According to vdW-DF2, ordered Sn0.125Si0.875 [R-3m] has a calculated electronic band gap of 0.00 eV.

At the BEEF-vdW level, N [C2/c] (at a pressure of 6 GPa) shows a harmonic average of the effective mass of holes over crystal directions of 3.531 m_0.

According to HISS, YHfPt6 [P4/mmm] has a calculated electronic band gap of 0.00 eV.

At the HSE06+BSE level, C2H6Cl2SO [P21] (at a pressure of 6 GPa) shows a binding energy of the lowest Q = 0 exciton of 1.748 eV and an EX (lowest bright state) of 2.955 eV.

At the BEEF-vdW level, La3Y2LuO9 [P3m1] (remark: doubtful: it includes the strain energy of another functional's geometry) shows an E_f of -3.51 eV atom⁻¹.

According to r2SCAN+D3(BJ), SiH3F [P21/c] has an E_f of -0.81 eV atom⁻¹.

According to PET-OMat-S (machine-learned potential), AgIrPt4Al8 [P2/m] has an E_f of -0.84 eV atom⁻¹.

At the PET-OMAD-S (machine-learned potential) level, MgTaCu4 [F-43m] (remark: without LO-TO splitting) shows a highest optical phonon frequency at Γ of 347 cm⁻¹.

At the DFT-PBEsol level, CsKNa2Zn4P4 [I4mm] shows a volume of 22.5 A^3/atom.

According to hybrid DFT (HSE06), Pb2FeBiO6 [Fm-3m] (remark: doubtful) has a calculated electronic band gap of 1.22 eV.

According to DFT (r2SCAN), Cu2Cr3SbSe8 [R-3m] (↑↑ spin arrangement) has a volume of 21.1 A^3/atom.

At the rVV10 level, C10H12N2O8S2 [P-1] ((001) plane strained biaxially by -2%) shows a volume of 10.1 A^3/atom. In the lab, unstrained C10H12N2O8S2 (P-1) shows a volume of 10.53 Å³/atom (diffraction).

At the DFT-PBEsol level, Ag2LiSbS4 [I-42m] shows a θD from elastic constants of 200.2 K.

According to DFT (LDA), VIr3 [I4/mmm] has a volume of 13.5 A^3/atom. Measurements on VIr3 (Pm-3m) find a volume of 13.85 Å³/atom (diffraction).

At the DFT (LDA) level, MnNiGa4 [P4/mmm] shows a net magnetic moment μ of 0.37 μB/atom.

According to r2SCAN+rVV10, Sn2Re2STe7 [P3m1] has a volume of 27.5 A^3/atom.